In the lab, GaAl2N3 (alloy, P63mc) shows a band gap of 4.87 eV (film, optical transmittance and reflectance). We ran HSEsol on GaAl2N3 in Cm and found that its calculated widest gap near the Fermi level is 4.406 eV and its calculated gap between filled and empty levels is 4.406 eV.
We ran PBE0@PBE on a freestanding sheet of aluminum chloride in C2/m (3 ML) and found that its electron affinity is 1.70 eV.